crystal & space group & system & theory & computed smallest direct gap [eV] & experiment \\
\hline
InAl3As3Sb & P3m1 & (11-20) surface, 10.4 Å film & GAM & 1.215 & - \\
In2NAs & Pmc21 & (110) surface, 16.9 Å film & r2SCAN+SOC & 0.433 & - \\
Ca2ZnNAs & No. 11 & (010) surface, 3.8 Å slab & r²SCAN & 0.793 & - \\
rock-salt silver(I) chloride & No. 225 & (001) surface, 16.3 Å slab & PBE0@PBE & 4.568 & bulk AgCl (Fm-3m): smallest direct gap = 5.1 eV (roughly, at an unstated temperature, from the absorption edge) \\
ScSbO4 & P21/c & (001) surface, 7.9 Å film & HISS & 4.725 & - \\
AgSeO3 & No. 2 & - & HSE06+D3(BJ) & 0.932 & - \\
Ba4CaF10 & I4/m & (101) surface, 10.2 Å film & HSE & 7.437 & - \\
Cs2ScAgF6 & No. 225 & - & HSE & 5.959 & - \\
CdIn4As4Se & No. 160 & (11-20) surface, 4.3 Å slab & HSE & 2.182 & - \\
MgNiO3 & R-3 & (0001) surface, 9.0 Å film & HSE & 3.313 & - \\
MgPbSnSe3 & No. 156 & (11-20) surface, 6.2 Å slab & HSEsol & 1.012 & - \\
NaYTl2Cl6 & No. 148 & (11-20) surface, 7.5 Å slab & r²SCAN & 4.399 & - \\